Calculated properties

* GeTiO3, ultrathin sheet: PBEsol+U (remark: doubtful) electron affinity χ 3.77 eV
* PbSrHf2O6 (P4/mmm): LDA (remark: doubtful: it includes the strain energy of another functional's geometry) E_form -3.41 eV per atom
* α-cristobalite-type CO2, 9 GPa: PBEsol volume per atom 7.1 Å3/atom [measured: CO2 (Pa-3) at ambient pressure: volume = 14.82 Å³/atom (150 K, diffraction)]
* ScGaSi2O7 (C2): PBE reciprocal of the direction-averaged inverse hole effective mass 2.198 m₀